Simulation summary

crystal; space group; case; theory; volume [Å³/atom]; expt.
rhombohedral RuFe3Si4; R3; +0.5% biaxial strain in the (0001) plane; DFT-PBEsol; 11; -
hexagonal Ru3Rh; P-6m2; -1% biaxial strain in the (0001) plane; DFT-PBE; 14; -
trigonal W2Mo2S3Se5; P3m1; at 4 GPa; PBE+D3(BJ); 18; -
In4Se3S; P3m1; -; r2SCAN+D4; 29; -
TaS; P63/mmc; -; DFT-PBEsol; 15; -
rhombohedral KLuS2; R-3m; -; PET-MAD-S 1.6 (machine-learned potential); 25; volume 24.61 Å³/atom (301 K, diffraction)
L21 Co2MnTi; -; -; DFT-PBE; 12; -
Nb2MoN3; P-6m2; -; SevenNet-l3i5 (machine-learned potential); 11; -
orthorhombic AsVTe4; Cmmm; at 0.5 GPa; SevenNet-l3i5 (machine-learned potential); 30; -
Ta3TiSi8; C222; +2.4% uniaxial strain along [010]; MACE-MPA-0 (machine-learned potential); 15; -
cubic AgCuPdAl; F-43m; -; DFT-PBEsol; 14; -
orthorhombic GaAlAs2; C222; +3% biaxial strain in the (010) plane; GFN1-xTB (tight binding); 23; -